Calculated properties

According to rev-vdW-DF2, Ta2AgF12 (space group #2) has a volume of 14.7 A^3/atom. Measurements on Ta2AgF12 (P-1) find a volume of 14.84 Å³/atom (diffraction).
At the rev-vdW-DF2 level, a Cl-for-S substitution (site 4 of 6) in Sn2S3Se (space group #156) (1-in-18 replacement) (remark: doubtful) shows a substitutional energy of -0.38 eV.